Calculated properties

Formula  Symmetry  System  expt.  Method  Remark  Theoretical band gap [eV]
orthorhombic Ga₂Te₅  Cmc2₁  -0.8% [100] uniaxial strain  Ga2Te5 (I4/m): smallest direct gap = 1.36 eV (film, optical absorption corrected for scattering)  r2SCANh  -  1.5
Sn2Ge5Te7  R-3m  +2% uniaxial strain along [0001], other dimensions held  -  DFT (LDA)  doubtful: so small a gap may close between the k-points  0.0
tetragonal GaNi₂Ti  P4/mmm  -  -  DFT-HSE06  -  0.0
rhombohedral Cd₂Pb₂S₃Se  R3m  -  -  DFT-HSE06  -  1.3
tetragonal AsBr₂ClPb₃  P4/mmm  -  -  DFT-HSE06  -  0.0
cubic AlPtRhRu  F4̄3m  at the lattice parameters of RuPtNiAl  -  AM05  -  0.0
rhombohedral Ba₂LaO₆Sb  R3̄  -  -  GW (G0W0 from PBEsol)  -  5.9
cubic CaCo₄Mg  F4̄3m  +1.5% [001] uniaxial strain  -  PBEsol+DMFT  -  0.0
Cr6FeCoB4  Amm2  +1.6% biaxial strain in the (001) plane  -  DFT-r2SCAN  -  0.0
CaYPd4Si2P2  P4mm  -  -  DFT-HSE06  -  0.0
Zr2V2S7Se  Cm  -  -  PBEsol+DMFT  -  0.0
Ti5Rh4Co  P4/mmm  -  -  rMS-RPBEl  -  0.0